Simulation summary

Task: estimate the r²SCAN result for ZrHgCd (space group Pnma).
Answer: magnetic moment 0.00 μB per atom

Task: estimate the a learned potential, on slabs that it relaxed and DFT didn't result for ZrGeO4 (zirconium germanate) (space group I4_1/a).
Answer: mean surface energy of the equilibrium shape, from slabs that a learned potential relaxed and DFT didn't 1.67 J/m², share of the equilibrium shape on its main form of face, from slabs that a learned potential relaxed and DFT didn't 33 %, flatness of the equilibrium shape, from slabs that a learned potential relaxed and DFT didn't 1.34, elongation of the equilibrium shape, from slabs that a learned potential relaxed and DFT didn't 1 and sphericity of the equilibrium shape, from slabs that a learned potential relaxed and DFT didn't 0.95

Q: What does the study of a defect in DD-RSH-CAM (with r2SCAN+rVV10's lattice and size correction) give for an interstitial H atom in AsON (space group I2_12_12_1)?
A: The interstitial hydrogen's donor level below the conduction-band bottom, by DD-RSH-CAM is 1.92 eV, the defect's acceptor level by DD-RSH-CAM, above the valence-band top is 4.03 eV, the defect's deepest level by DD-RSH-CAM, from the nearer band edge is 1.92 eV and the formation energy of interstitial H⁺ at the valence-band top, from H2 gas, by DD-RSH-CAM is -2.82 eV.

Task: estimate the r2SCAN+rVV10 result for Ba7Cd2Te8 (space group R-3m).
Answer: density 5.23 g/cm³, energy above competing phases 66 meV/atom and cohesive energy 3.99 eV/atom

Q: What does r²SCAN give for Nb2MnFe2Si (space group Cmcm)?
A: The mean energy of a set of vacancies is 2.83 eV.

Task: estimate the r²SCAN result for Sr2LaIn4B4N4 (space group P-6m2) (remark: the magnetic order is undecided).
Answer: largest atomic moment 0.04 μB, magnetisation 0.03 T and size of the spin polarisation at Fermi level 58 %

Task: estimate the r2SCAN+rVV10 result for the (1 0 2) surface of CuBe2InTe4 (space group I-42m).
Answer: ionization energy 5.07 eV

Task: estimate the r²SCAN result for the (10-10) surface of Ta6CN2 (space group P-31m).
Answer: surface energy 3.03 J/m²

Task: estimate the r²SCAN result for a neutral missing N atom in Al2CmN3 (space group Cmc2_1).
Answer: change of the net moment by a vacancy 1 μB

Task: estimate the r2SCAN+U result for MnTa(PO4)3 (space group R-3).
Answer: bulk modulus 62 GPa

Q: What does r²SCAN give for the (10-10) surface of Mo2AlC MAX phase?
A: The work function is 4.24 eV.

Task: estimate the r²SCAN result for the (0 0 1) surface of CoNi3Ge4 (space group Pm).
Answer: adsorption energy of whole H2 in r2SCAN -0.14 eV

Task: estimate the HSE result for HAsO3 (metaarsenic acid) (space group P-1).
Answer: theoretical least direct gap 4.93 eV

Q: What does r²SCAN give for fcc Fe23B6?
A: The volume is 10.5 Å³ per atom.
Experiment gives it a volume of 10.74 Å³/atom (diffraction).

Task: estimate the r2SCAN+rVV10 result for GaS (space group P42/m).
Answer: hole mass in the lightest direction 4.64 mₑ, distance from the holes' edge to the other spin's 0.00 eV and holes' distance to the next band at their edge 0.41 eV

Q: What does r²SCAN give for the (110) surface of Sr3Mg3Sb4 (space group I-43d) (another cut) (remark: perhaps lowered by a distortion)?
A: The surface energy is 0.47 J/m².